## ordered Al0.8Ga0.2N (No. 71)
HSE06 hybrid DFT results
formation energy: -1.1 eV per atom

## ordered CdBeS1.5Se0.5 (No. 160)
DFT-LDA results
calculated smallest direct gap: 1.461 eV

## B2 CoAl (Pm-3m), +3% shear strain between [001] and [110]
r2SCAN meta-GGA results
lowest optical phonon at the zone centre (negative if imaginary): 326.9 cm⁻¹

## ZrAl (No. 129)
vdW-DF-cx results
remark: doubtful: it includes the strain energy of another functional's geometry
formation energy: -0.2 eV per atom
expt.: ZrAl (Cmcm): formation enthalpy -106 kJ/mol (Knudsen effusion)